Formula, Symmetry, Case, Functional, Remark, Result, measured
HfZr3O8, P-4m2, +1.5% biaxial strain in the (100) plane, GW (G0W0 from PBEsol), -, calculated E_gap 5.75 eV, -
Li2H6SeSO10, P1, -0.8% biaxial strain in the (010) plane, PBEsol, doubtful, harmonic average of the effective mass of holes over crystal directions 4.078 mₑ, -
gamma-AlTi, -, -2% uniaxial strain along [100], PBE, -, "electronic density of states near the Fermi level (within about 0.2 eV) 0.902 states/eV per atom; mean Fermi speed 3.723 10⁵ m/s; strain energy 3.637 meV atom⁻¹; σ (uniaxial, tension positive) -3.478 GPa", -
Al2B4N5Sb, "P3m1, #156", -, PBE+D3(BJ), -, "calculated density 3.536 g cm⁻³; average distance from each atom to its closest neighbor 1.705 Å; lattice parameter a 2.652 Å; unit-cell parameter c 22.27 Å; ⟨dNN⟩ (Sb site, 6-fold coordination) 2.652 Å", -
2H-SiC, -, +0.5% uniaxial strain along [0001], PBE, without LO-TO splitting, highest-frequency Γ mode without LO–TO splitting 808 cm⁻¹, "unstrained SiC (3C (zinc blende), F-43m): highest zone-centre phonon 797.5 cm⁻¹ (292 K, FTIR reflectance)"
TaNbS4, "R3m, #160", at 1.5 GPa, PBE+D3(BJ), -, atomic volume 18.1 Å3/atom, -
Cd5Se2Te3, "R-3m, #166", -, LDA, -, lattice parameter a 4.076 Å; unit-cell parameter c 50.91 Å; calculated density 7.501 g cm⁻³; average distance from each atom to its closest neighbor 2.871 Å, -
CuAu-I AlGaAs2, -, "+2% biaxial strain in the (001) plane, other dimensions held", PBEsol, -, strain energy 8.775 meV atom⁻¹; average in-plane stress (tensile positive) 2.969 GPa, -
Ru2HfSc, "P4/mmm, #123", -, AM05, -, atomic volume 16.2 Å3/atom, -
ZnMnSe2, "P3m1, #156", -, revPBE, -, calculated E_gap 0.37 eV, -
GeSi3C3Sn, P3m1, -1.5% biaxial strain in the (0001) plane, GFN1-xTB (tight binding), -, atomic volume 14.1 Å3/atom, -
CuCo7Ta4, "C2/m, #12", -0.5% biaxial strain in the (100) plane, MACE-MPA-0 (machine-learned potential), -, atomic volume 12.7 Å3/atom, -
Sb2Te3, -, 2D sheet, PET-OMat-S (machine-learned potential), -, average in-plane Young's modulus of the sheet 43.16 N/m, -
CrAgS2, "R3m, #160", -1% uniaxial strain along [0001], r²SCAN+rVV10, -, calculated E_gap 1.14 eV, -
Ni4GeSi3, "R3, #146", -1% biaxial strain in the (0001) plane, SevenNet-l3i5 (machine-learned potential), -, strain energy 0.877 meV atom⁻¹; average in-plane stress (tensile positive) -1.169 GPa, -
ZrSi2CGe2, "Cm, #8", -, r2SCAN, -, atomic volume 18.0 Å3/atom, -
W4SeTe7, "P3m1, #156", -, optB88-vdW, -, electron effective mass m* 0.54 mₑ, -
GaB2N2Sb, Cm, at 4 GPa, optB88-vdW, -, electronic density of states near the Fermi level (within about 0.2 eV) 0.322 states/eV per atom, -
SnBiBr, P3m1, -, r²SCAN+D3(BJ), -, lattice parameter a 4.473 Å; unit-cell parameter c 5.870 Å; calculated density 6.654 g cm⁻³; average distance from each atom to its closest neighbor 3.042 Å; minimum distance from Sn to its nearest neighbors 2.902 Å; longest Sn–neighbour distance in the first coordination sphere 2.902 Å, -
Ni2MgP, "Pnma, #62", -1% uniaxial strain along [001], PBEsol, -, longest Ni–neighbour distance in the first coordination sphere 2.812 Å; mean ε_trans 0.303 %, -
lithiophilite (MnLiPO4), -, -, HSE06, not the ground state, calculated E_gap 4.79 eV, -
Cu8O2SeS, F-43m, -, rev-vdW-DF2, -, electron effective mass m* 0.55 mₑ, -
Al2Ga2N3P, "Pm, #6", -, PBEsol, -, E_form -0.69 eV per atom, -
Sc4Mn4Si7, Fmmm, -, PBE, -, net spin moment 0.12 μB/atom, -